Computed values

Compound & Symmetry & System & Functional & Remark & Result & measured \\
\hline
orthorhombic calcium titanate & Pnma, #62 & - & r2SCAN with independent particles and HSE06's gap, at 589 nm & - & birefringence at 589 nm, if that lies below the direct gap 0.006; refractive index at 589 nm, if that lies below the direct gap 2.32 & - \\
TiGaGe & Cmcm, #63 & - & DFT (r2SCAN) & - & coherence length without defects in r2SCAN 1131 nm; London penetration depth without defects in r2SCAN 51 nm; product of λ and the phonons' mean square energy in r2SCAN 210 meV²; logarithmic mean energy of the phonons that couple 19.2 meV & - \\
Rb$_2$TcBr$_6$ & Fm-3m, #225 & - & r2SCAN+rVV10 & - & density 4.41 g/cm³; energy above competing phases -117 meV/atom; cohesive energy 3.22 eV/atom & - \\
Sc$_2$CoCuSn$_2$ & Pmc2$_1$, #26 & - & r2SCAN+rVV10 & - & density 6.70 g/cm³; energy above competing phases 68 meV/atom; cohesive energy 4.58 eV/atom; states at Fermi level 0.27 per eV per atom & - \\
Nb3Al2 & P4/mbm & - & r2SCAN+rVV10 & - & formation energy -0.32 eV/atom & - \\
NaAc3Se4 & Pm-3m & - & r2SCAN+rVV10 & - & density 6.94 g/cm³; energy above competing phases -13 meV/atom; cohesive energy 5.03 eV/atom; states at Fermi level 0.26 per eV per atom & - \\
Ca$_3$MgSe$_4$ & Cmmm, #65 & - & DFT (r2SCAN) & - & density 3.86 g/cm³; energy above competing phases 30 meV/atom; cohesive energy 4.34 eV/atom & - \\
SrBe$_2$N$_2$ & I4/mcm, #140 & - & hybrid DFT (HSE06) & - & calculated least direct gap 3.18 eV & - \\
La3Ga5SiO14 & P3 & - & DFT (r2SCAN) & - & shear modulus 46 GPa; Young's modulus 118 GPa & - \\
CaCoTi(PO$_4$)$_3$ & R3c, #161 & - & r2SCAN+U & without scattering by spins & lattice thermal conductivity along a at 300 K by the Boltzmann equation in r2SCAN+U 1.88 W/(m K); lattice thermal conductivity along b at 300 K by the Boltzmann equation in r2SCAN+U 1.88 W/(m K); lattice thermal conductivity along c at 300 K by the Boltzmann equation in r2SCAN+U 1.83 W/(m K); lattice thermal conductivity in its best direction at 300 K by the Boltzmann equation in r2SCAN+U 1.88 W/(m K); mean lattice thermal conductivity with one isotope of each element at 300 K by the Boltzmann equation in r2SCAN+U 1.86 W/(m K) & - \\
Zn$_5$Te$_4$S & Imm2, #44 & - & derived from AMSET without the carriers' screening of phonons (r2SCAN's bands fitted to HSE06's, with spin-orbit coupling), and from the phonons' Boltzmann equation (r2SCAN+rVV10) & - & peak figure of merit with electrons at 600 K for the lattice scaled from 300 K 0.067 & - \\
Mg$_2$Sn$_2$AsP$_3$ & C2, #5 & temperature: 300, mass of: As, mass: 31.0 & Boltzmann equation in r2SCAN+rVV10, with As's mass set to 31 & - & mean lattice thermal conductivity at 300 K by the Boltzmann equation in r2SCAN, with one element's mass changed 16.18 W/(m K); lattice thermal conductivity in its best direction at 300 K by the Boltzmann equation in r2SCAN, with one element's mass changed 18.21 W/(m K); lattice thermal conductivity in its worst direction at 300 K by the Boltzmann equation in r2SCAN, with one element's mass changed 14.96 W/(m K); ratio of the best direction's lattice thermal conductivity to the worst's at 300 K by the Boltzmann equation in r2SCAN, with one element's mass changed 1.22; mean lattice thermal conductivity with one isotope of each element at 300 K by the Boltzmann equation in r2SCAN, with one element's mass changed 16.95 W/(m K); mean width of the phonons, as a share of their frequency, at 300 K by the Boltzmann equation in r2SCAN, with one element's mass changed 0.82 % & - \\
Sc2OsZn & Fm-3m & - & r2SCAN+rVV10 & - & volume 17.0 Å³/atom & - \\
EuY$_2$O$_4$ & Fd-3m, #227 & - & Boltzmann equation in r2SCAN & - & share of the lattice thermal conductivity that is tunnelling between modes at 300 K by the Boltzmann equation in r2SCAN 3.27 %; mean width of the phonons, as a share of their frequency, at 300 K by the Boltzmann equation in r2SCAN 1.33 % & - \\
MgCdZn$_2$Te$_4$ & I-42m, #121 & - & AMSET (r2SCAN's bands fitted to HSE06's, with spin-orbit coupling) & - & share of polar phonons in the pure crystal's scattering of electrons at 300 K 97 %; ratio of the best axis's peak power factor with electrons at 300 K by AMSET to the worst axis's at that doping 1.1; peak power factor with electrons at 300 K by AMSET along the best axis 6.6 μW/(cm K²); conductivity with 10¹⁹ electrons per cm³ at 300 K by AMSET 620 S/cm; mobility with 10¹⁹ electrons per cm³ at 300 K by AMSET 387 cm²/(V s) & - \\
CdMn$_4$Se$_8$ & F-43m, #216 & - & hybrid DFT (HSE06) & - & calculated band gap 0.00 eV & - \\
Cu2BeSiTe4 & I-4 & temperature: 300, bands: hse06, carriers: holes, doping: 19 & derived from AMSET without the carriers' screening of phonons (r2SCAN's bands fitted to HSE06's, with spin-orbit coupling), and from the phonons' Boltzmann equation (r2SCAN) & - & peak figure of merit with holes at 300 K for the calculated lattice 0.0444 & - \\
Cs$_2$VAs$_2$ & Ibam, #72 & - & r2SCAN+rVV10 & - & density 4.40 g/cm³; energy above competing phases -27 meV/atom; cohesive energy 3.20 eV/atom & - \\
Ag$_2$CdSnTe$_4$ & I-42m, #121 & - & Boltzmann equation in the hybrid HSE06 & - & share of the lattice thermal conductivity that is tunnelling between modes at 300 K by the Boltzmann equation in HSE06 5.12 %; ratio of the best direction's lattice thermal conductivity to the worst's at 300 K by the Boltzmann equation in HSE06 1.24; lattice thermal conductivity in its worst direction at 300 K by the Boltzmann equation in HSE06 1.46 W/(m K); mean width of the phonons, as a share of their frequency, at 300 K by the Boltzmann equation in HSE06 5.25 %; mean lattice thermal conductivity in HSE06 at 300 K 1.7 W/(m K) & - \\
SnV$_4$O$_{12}$ & C2/c, #15 & - & r2SCAN+rVV10 & - & formation energy -2.37 eV/atom & - \\
1T'-TaTe2 & C2/m & - & r2SCAN, from the Fermi surface & - & mean plasma frequency 2.36 eV & plasma energy 2.83 eV (in the basal plane, 300 K, ab-plane reflectance) \\
Rb$_2$TiTeO$_6$ & Fm-3m, #225 & - & r2SCAN+rVV10 & - & density 5.93 g/cm³; energy above competing phases 81 meV/atom; cohesive energy 4.68 eV/atom & - \\
SrZnGe & P-6m2, #187 & - & DFT (r2SCAN) & - & formation energy -0.60 eV/atom & - \\
AgCdInPo$_3$ & Cm, #8 & temperature: 300 & Boltzmann equation in PET-MAD, on a structure that the potential relaxed and DFT didn't & without scattering by electrons; metallic, and in good metals electrons carry most of the heat; the lattice part leaves out scattering by electrons, so may be too high & lattice thermal conductivity along b at 300 K by the Boltzmann equation in a learned potential 1.63 W/(m K); lattice thermal conductivity along c at 300 K by the Boltzmann equation in a learned potential 1.73 W/(m K) & - \\
Hf2InN & P63/mmc & - & DFT (r2SCAN) & - & formation energy -1.16 eV/atom & - \\
L12 ZrAl3 & Pm-3m & - & DFT (r2SCAN) & - & resistivity at 300 K of a square wire 8 nm wide in r2SCAN, with any correction for spin-orbit coupling 21.8 μΩ cm; Drude lifetime of the electrons at 300 K in r2SCAN, with any correction for spin-orbit coupling 10.6 fs; phonon-limited resistivity at 77 K by Ziman's formula 1.02 μΩ cm; plasma energy in r2SCAN, with any correction for spin-orbit coupling 6.81 eV; rise of the phonon-limited resistivity with temperature at 300 K in r2SCAN, with any correction for spin-orbit coupling 0.390 % per K; ratio of the highest to the lowest resistivity by direction in r2SCAN, with any correction for spin-orbit coupling 1.00 & - \\
Ti$_6$ON$_2$ & P4$_2$/mnm, #136 & (210) face & DFT (r2SCAN) & - & work function 3.94 eV & - \\
Na$_4$NiO$_4$ & P-1, #2 & - & r2SCAN+U & - & largest atomic moment 1.24 μB; magnetisation 0.00 T; lead of parallel spins over the best other order -7 meV per magnetic atom & - \\
GaAlN$_2$ & Pna2$_1$, #33 & - & r2SCAN+rVV10 with independent particles and HSE06's gap & - & Abbe number 35.9; spread of the onset of absorption between polarisations 0.06 eV; electronic permittivity by independent particles 4.44; limiting solar efficiency of a film 500 nm thick 0.0 %; absorption coefficient at 589 nm 0.00 per μm & Al0.5Ga0.5N (alloy, P63mc): electronic permittivity 4.4 (film, in the basal plane, infrared ellipsometry) \\
InSbSe & P2$_1$/m, #11 & - & r2SCAN+rVV10 & - & calculated excess of a free layer's least direct gap over its band gap 0.17 eV; depth of a free layer's highest filled level below the vacuum's 5.69 eV; step in the vacuum level across a free layer 0.00 eV; calculated excess of a free layer's band gap over the crystal's 1.23 eV; net moment of a free layer 0 μB per nm² & - \\
strontium azide (Sr(N$_3$)$_2$) & Fddd, #70 & - & r2SCANh & - & magnetic moment 0.00 μB/atom & - \\
BaPb(BO3)2 & R-3 & - & DFT (r2SCAN) & - & calculated band gap 2.51 eV & - \\